We ran DFT-PBEsol on CrMn2Ga [Fm-3m, no. 225] (remark: doubtful) and found that its second-order elastic constant C12 is 180.2 GPa, its second-order elastic constant C44 is 123.7 GPa, its maximum local spin moment is 0.935 μB, its ν_VRH is 0.312, its longitudinal acoustic velocity (polycrystalline average) is 6.447 km s⁻¹ and its S-wave velocity of the polycrystalline material is 3.367 km s⁻¹. When Na2LiAg2AuC6 [C2] is calculated with DFT (LDA), the computed energy gap is 1.6 eV. We ran DD-r²SCANH on rock-salt SrS [Fm-3m, no. 225] (+1.6% uniaxial strain along [111]) and found that its computed energy gap is 4.1 eV. When unstrained SrS (Fm-3m) is measured, the band gap is 4.1 eV. We ran DFT-PBEsol on CdO [F-43m] (at 3 GPa) and found that its V/N is 16 Å^3/atom. Experiment gives CdO (Fm-3m) at ambient pressure a volume of 12.95 Å³/atom (diffraction). When PtAg3 [Pm-3m, no. 221] is calculated with PET-MAD-S 1.6 (machine-learned potential), the V/N is 17 Å^3/atom. When Au2In2TeSe3 [C2] is calculated with DFT-r2SCAN, the frequency of the lowest Γ-point optical mode (negative values denote imaginary frequencies) is 26.13 cm-1. When Au2InSn [I-4m2] (on the lattice of Au2PdSn) is calculated with DFT-PBEsol, the computed energy gap is 0.0 eV. When SrSiO3 [Pm-3m] (+1.5% uniaxial strain along [110]) is calculated with DFT-r2SCAN, the E(ε) − E(0) is 2.681 meV per atom and the axial stress under uniaxial loading (tensile positive) is 5.870 GPa. When Ca3SeC3 [P-6m2] is calculated with HLE17, the directionally averaged hole effective mass (harmonic mean) is 0.819 m₀. When PdP2 [C2/c, no. 15] is calculated with DFT-PBEsol, the computed lowest direct band-gap energy E_dir is 0.513 eV. We ran TM on AuCu2Zn [I-4m2, no. 119] and found that its E_f is -0.1 eV per atom. When Mg3ZnO4 [P-6m2, no. 187] is calculated with DFT (LDA), the V/N is 11 Å^3/atom.